ZrTaTi2Si4 [Pmmm], at 8 GPa; GGA-PBEsol; computed band-gap energy: 0.0 eV
MnCaSi [P4/nmm], uniaxially strained by +1.5% along [001], zero transverse strain; GGA-PBE; computed band-gap energy: 0.0 eV
lutetium chromite (LuCrO3) [Pnma]; GGA-PBEsol (remark: not the ground state); cell length a: 5.494 angstrom; b-axis lattice constant: 7.426 angstrom; length of lattice vector c: 5.123 angstrom; crystallographic density D_x: 8.738 g/cm^3; average nearest-neighbor distance ⟨d_NN⟩: 2.010 angstrom; distance from Lu to its farthest first-shell neighbor: 2.624 angstrom; vs expt.: a = 5.502, b = 7.481, c = 5.179 Å (orthorhombic perovskite (GdFeO3 type), 295 K, Pnma setting, neutron powder diffraction, on the paper's own axes)
vacancy-ordered double perovskite Rb2SnBr6 [Fm-3m]; GGA-PBE; arithmetic mean of the Voigt and Reuss shear moduli: 4.68 GPa; Hill-averaged Young's modulus: 12.04 GPa; single-crystal elastic constant C11: 13.68 GPa; single-crystal elastic constant C12: 7.23 GPa; single-crystal elastic constant C44: 6.01 GPa; vs expt.: C11 = 19 GPa (Brillouin scattering / ultrasonics), C12 = 10.4 GPa (Brillouin scattering / ultrasonics), C44 = 8.4 GPa (Brillouin scattering / ultrasonics)
AlInS3 [Cm], -2% uniaxial deformation along [010]; PBE+D3(BJ); cell length a: 6.327 angstrom; b-axis lattice constant: 3.602 angstrom; length of lattice vector c: 8.970 angstrom; crystallographic density D_x: 3.867 g/cm^3; average nearest-neighbor distance ⟨d_NN⟩: 2.396 angstrom; shortest In–neighbor distance in the first coordination shell: 2.458 angstrom
aluminum orthoniobate (AlNbO4) [P-4m2]; MACE-MPA-0 (machine-learned potential); V/N: 10 Å3/atom
Hf3Ti3C4 [P3m1]; r2SCAN+rVV10 (remark: doubtful); mean density of states in a window of roughly ±0.2 eV centred on E_F: 0.279 states/eV per atom
MoVCl6 [P-31m], same cell size and shape as VMoBr6; rVV10; mean density of states in a window of roughly ±0.2 eV centred on E_F: 0.611 states/eV per atom; spin polarisation near the Fermi level: 67.44 %; maximum spin magnetic moment on a single atom: 1.612 Bohr magnetons
Ru4WNbTa2 [P4mm], pressure: 8 GPa; PET-MAD-S 1.6 (machine-learned potential); V/N: 15 Å3/atom
fluorite-type tin(IV) oxide; GGA-PBE; ΔH_f: -1.4 eV per atom; vs expt.: SnO2 (P42/mnm): formation enthalpy = -137.8 kcal/mol (crystalline)
Rb2TaNbO6 [Fm-3m]; GGA-PBEsol; incompressibility: 194 GPa
MnMgF4 [Cmmm]; GGA-PBE; lowest q = 0 optical phonon frequency ν_opt (minus sign if imaginary): 62.93 cm⁻¹